Be$_{13}$AsTe$_{12}$ (space group P1), closely spaced dopants
functional: HSE06+D3(BJ)
remark: doubtful: it includes the strain energy of another functional's geometry
interaction energy of the pair (negative for attraction): -0.013 eV

ordered Mg$_{0.5}$Hg$_{0.25}$Zn$_{0.25}$S (space group I$\bar{4}$2m), Au on the Zn site, 1 in every 5 substituted
functional: HSE06
calculated widest gap near the Fermi level: 1.541 eV
net spin moment of the cell: 1 μB
largest spin moment on one atom: 0.298 μB

V$_2$Pt$_3$Se$_5$Te$_5$ (space group Cm), atomically thin sheet, 2 ML
functional: HSE06+D3(BJ)
magnetic moment: 0.1 μB per atom

wolframite-type GaTaO$_4$, Pt on the Ga site, doped with 25% platinum
functional: HSE06
calculated widest gap near the Fermi level: 1.374 eV
calculated gap between filled and empty levels: 1.323 eV
net spin moment of the cell: 1 μB
largest spin moment on one atom: 0.579 μB
measured: undoped GaTaO4 (P2/c): band gap = 4.61 eV (powder, diffuse reflectance)